First-principles data

formula	symmetry	system	functional	remark	result	experimental value
rutile SnO2	P42/mnm	(100) surface, 11.9 Å film	HSE06@PBE	-	ionization potential 9.3 eV	SnO2 (rutile, P42/mnm): ionisation energy 8.5 eV
orthorhombic ditantalum pentoxide(010) surface	Cmmm	film thickness 6.6 Å	HSE06@PBE	-	computed band gap 3.7 eV	bulk Ta2O5 (phase not stated): band gap 3.85 eV (crystalline)
tetragonal indium aluminum arsenide (In2AlAs3)	I-4m2	(100) surface plane, film thickness 10.5 Å	r2SCAN+D3(BJ)	doubtful: it includes the strain energy of another functional's geometry	surface energy 0.8 J/m²	-
A7 elemental antimony(0001) surface	-	film thickness 18.4 Å	GGA-PBEsol	-	surface energy 0.3 J/m²	-